Simulation summary

Formula, Symmetry, System, Theory, Remark, Result, measured
(001) GeTi surface, Pnma, -, PBEsol, -, work function 4.15 eV, -
Li2HgSnTe4, I-42m, -, AFQMC on cohesion (against r2SCAN), -, correction by AFQMC to the cohesive energy 0.09 eV per atom, -
As2Rb4S5, Cm, -, r2SCANh, -, theoretical band gap 3.01 eV, -
Ti2CoNi, P4/mmm, (110) surface, r2SCAN, -, surface energy 1.99 J/m2, -
Bi3CuHf5, P63/mcm, -, r2SCAN, -, volume 21.2 Å³/atom, -
Mo7Zr, Im-3m, -, PBEsol+DMFT at 600 K with a fixed double counting, -, "magnetic ions' share of the states at the poorer edge of the gap by DMFT, taken as 0 if there is no gap or a wide band sets it 0.00 %", -
C4H4N8, P21/c, -, diffusion Monte Carlo on cohesion (with LDA's fixed nodes), -, cohesive energy by diffusion Monte Carlo 4.49 eV per atom, -
CuV2O6, P-1, -, r2SCAN+U, -, density 3.96 g/cm³; energy above competing phases -4 meV/atom, -
IrO4Pt, Cmmm, -, r2SCAN, the magnetic order is undecided, largest atomic moment 0.38 μB; magnetisation 0.00 T; size of the spin polarisation at Fermi level 0.00 %; lead of parallel spins over the best other order -3 meV per magnetic atom, -
zinc-blende AlN, -, -, r2SCAN, -, shear modulus 132 GPa; Young's modulus 328 GPa, "AlN (P63mc): shear modulus = 130 GPa (polycrystal, ultrasonic); AlN (hexagonal, P63mc): Young's modulus = 350 GPa (ceramic, approximate)"
Cs2V4O9, I-42d, -, r2SCAN, -, net moment 0.00 μB/atom, -
Ba2CdTe3, Pnma, -, r2SCAN+rVV10, -, net moment 0.00 μB/atom, -
HgSnBi2, Pmmn, (001) surface, r2SCAN+rVV10, -, surface energy 0.46 J/m2, -
wurtzite ILi, -, type: rock salt, the relaxation of a second structure type (r2SCAN), -, change of volume to the rock-salt form -17.4 %; theoretical change of the functional's gap to the rock-salt form -0.07 eV, -
Hf3GeO8, I-42m, -, "r2SCAN, harmonic", -, "lowest optical phonon at Γ (negative if imaginary) by r2SCAN 89 cm⁻¹; highest phonon at Γ without the LO shift by r2SCAN 771 cm⁻¹; lowest phonon among the waves that double the cell (negative if imaginary) by r2SCAN 27 cm⁻¹; most imaginary phonon (negative, or 0 if there is none) by r2SCAN 0 cm⁻¹; top of the phonon spectrum by r2SCAN 805 cm⁻¹; mean phonon frequency by r2SCAN 387 cm⁻¹", -
C4RhSc3, C2/m, -, r2SCAN, -, volume 11.6 Å³/atom, volume = 11.55 Å³/atom (diffraction)
Mn3Pd5Sn2, R-3m, -, r2SCAN, -, volume 16.1 Å³/atom, -
CeNiSb, F-43m, -, r2SCAN, -, density 7.73 g/cm³; energy above competing phases 28 meV/atom; cohesive energy 4.64 eV/atom, -
InTi2, P-3m1, -, r2SCAN, -, largest atomic moment 1.36 μB; magnetisation 0.17 T; size of the spin polarisation at Fermi level 12 %; lead of parallel spins over the best other order -185 meV per magnetic atom, -
orthorhombic BeN2Si, -, -, the RPA on formation and cohesion (on r2SCAN's orbitals), -, formation energy by the RPA -1.36 eV per atom; cohesive energy by the RPA 5.66 eV per atom, -
NiSeO3, Pnma, -, r2SCAN+U+rVV10, -, bulk modulus 122 GPa, -
O7Sr3V2, I4/mmm, -, r2SCAN+U, -, density 5.29 g/cm³; energy above competing phases -1 meV/atom, -
rock-salt BiY, Fm-3m, -, r2SCAN+rVV10, -, density 7.94 g/cm³; energy above competing phases -265 meV/atom; cohesive energy 4.59 eV/atom; states at Fermi level 0.11 per eV per atom, -
alpha-Cu2O7V2, -, -, r2SCAN, -, energy of formation -1.88 eV/atom, -
Ca5Ni3, C2/m, -, r2SCAN, -, net moment 0.00 μB/atom, -
C2NbTa2, C2/c, -, r2SCAN, -, shear modulus 142 GPa; Young's modulus 359 GPa, -
HfSbTe, Immm, -, r2SCAN+rVV10, -, density 9.44 g/cm³; energy above competing phases -22 meV/atom; cohesive energy 4.75 eV/atom; states at Fermi level 0.15 per eV per atom, -
Mg6Ni, P-1, "(122) surface, no spin", r2SCAN, -, work function 3.87 eV, -
CuInSe4Zn2, I-42m, -, AFQMC on cohesion (against r2SCAN), -, correction by AFQMC to the cohesive energy 0.04 eV per atom, -
Ba2Ge4Ni5, C2/m, -, r2SCAN, -, volume 19.1 Å³/atom, -
HfO2, P42/nmc, -, r2SCAN, -, shear modulus 64 GPa; Young's modulus 173 GPa, "HfO2 (P21/c): shear modulus = 109.2 GPa (powder, sonic resonance at room temperature); HfO2 (monoclinic, P21/c): Young's modulus = 240 GPa (298 K)"
AsPSnZn, I212121, -, HSE06, -, theoretical least direct gap 1.14 eV; theoretical band gap with spin-orbit coupling 1.07 eV; density 5.00 g/cm³; energy above competing phases 5 meV/atom, -